First-principles data

r2SCAN+rVV10 run on MnGeP2 (I-42d) finished: lattice constant a = 5.560 Å, lattice constant c = 10.536 Å
RPBE run on CoP2 (P21/c) finished: lattice constant a = 5.573 Å, lattice constant b = 5.577 Å, lattice constant c = 5.646 Å, cell angle β = 114.30 degrees [experiment: a = 5.55, b = 5.54, c = 5.61 Å (powder, on the paper's own axes)]
LAK run on B11 Li6 O22 Rb5 (#5) finished: lattice constant a = 11.632 Å, lattice constant b = 7.111 Å, lattice constant c = 13.731 Å, cell angle β = 106.86 degrees
OFR2 run on B11 ZrAg (#129) finished: lattice constant a = 3.458 Å, lattice constant c = 6.569 Å [experiment: a = 3.468, c = 6.603 Å (diffraction)]
DFT-PBE run on Ba5 In4 S7 Te4 (#44) finished: lattice constant a = 4.422 Å, lattice constant b = 39.708 Å, lattice constant c = 7.468 Å [experiment: a = 4.376, b = 39.11, c = 7.345 Å (293 K, diffraction, on the paper's own axes)]
vdW-DF-cx run on CeIr2 (Fd-3m) finished: lattice constant a = 7.544 Å [experiment: a = 7.571 Å (C15 Cu2Mg type)]
DFT (r2SCAN) run on Na2In2SiS6 (Cc) finished: lattice constant a = 12.023 Å, lattice constant b = 7.901 Å, lattice constant c = 12.318 Å, cell angle β = 108.26 degrees
MS2 run on IrSb3 (Im-3) finished: lattice constant a = 9.287 Å [experiment: a = 9.253 Å]
optB86b-vdW run on double perovskite tricalcium tungstate finished: lattice constant a = 5.521 Å, lattice constant b = 5.817 Å, lattice constant c = 9.685 Å, cell angle β = 124.44 degrees [experiment: a = 5.54, b = 5.79 Å (powder XRD, on the paper's own axes)]
vdW-DF2 run on hexavanadium tridecaoxide (#12) finished: lattice constant a = 12.160 Å, lattice constant b = 3.715 Å, lattice constant c = 10.477 Å, cell angle β = 100.77 degrees [experiment: a = 11.922, b = 3.68, c = 10.138 Å (on the paper's own axes)]
vdW-DF2 run on C49 zirconium disilicide finished: lattice constant a = 3.775 Å, lattice constant b = 15.393 Å, lattice constant c = 3.733 Å [experiment: a = 3.706, b = 14.735, c = 3.672 Å (diffraction, on the paper's own axes)]
DFT-PBEsol run on Ge1 Li2 Zn1 (#216) finished: lattice constant a = 6.074 Å [experiment: a = 6.114 Å (cubic, single crystal, 173 K, single-crystal X-ray diffraction)]
DFT (r2SCAN) run on potassium tetraborate (#2) finished: lattice constant a = 6.505 Å, lattice constant b = 9.609 Å, lattice constant c = 10.410 Å, cell angle β = 77.35 degrees, cell angle γ = 78.81 degrees
DFT (r2SCAN) run on calcium magnesium silicide (#62) finished: lattice constant a = 7.469 Å, lattice constant b = 4.422 Å, lattice constant c = 8.250 Å [experiment: a = 7.482, b = 4.432, c = 8.313 Å (on the paper's own axes)]
MS2 run on rock salt silver fluoride (#225) finished: lattice constant a = 4.917 Å [experiment: a = 4.92 Å (cF8)]
vdW-DF3-opt2 run on rock salt tantalum carbide (#225) finished: lattice constant a = 4.459 Å [experiment: a = 4.455 Å (face-centred cubic)]
r2SCAN-L run on tellurantimony (antimony telluride) finished: lattice constant a = 4.308 Å, lattice constant c = 32.368 Å [experiment: a = 4.25, c = 30.3 Å (tetradymite, 298 K)]
r2SCAN+rVV10 run on Hf1 Mo2 (#227) finished: lattice constant a = 7.531 Å [experiment: a = 7.55 Å (diffraction)]
PBE+D3 run on B1 Fe1 O4 Pb1 (#62) (remark: D3 may have made this false) finished: lattice constant a = 6.642 Å, lattice constant b = 5.946 Å, lattice constant c = 8.770 Å [experiment: a = 7.009, b = 5.941, c = 8.334 Å (293 K, diffraction, on the paper's own axes)]
DFT-PBE run on B2 TmZn finished: lattice constant a = 3.520 Å [experiment: a = 3.516 Å (CsCl type, 298 K)]
DFT (LDA) run on tungsten (#229) finished: lattice constant a = 3.135 Å [experiment: a = 3.165 Å (powder, X-ray diffraction standard value)]
SCAN run on lithium hydroxide (#129) finished: lattice constant a = 3.503 Å, lattice constant c = 4.236 Å [experiment: a = 3.549, c = 4.334 Å (tetragonal, single crystal, single-crystal neutron diffraction)]
PBE0 run on Ba2 O6 Ta1 Yb1 (#225) finished: lattice constant a = 8.396 Å [experiment: a = 8.39 Å (diffraction)]
DFT-PBE run on defect chalcopyrite mercury gallium selenide finished: lattice constant a = 5.876 Å, lattice constant c = 11.010 Å [experiment: a = 5.715, c = 10.78 Å (defect chalcopyrite, 298 K)]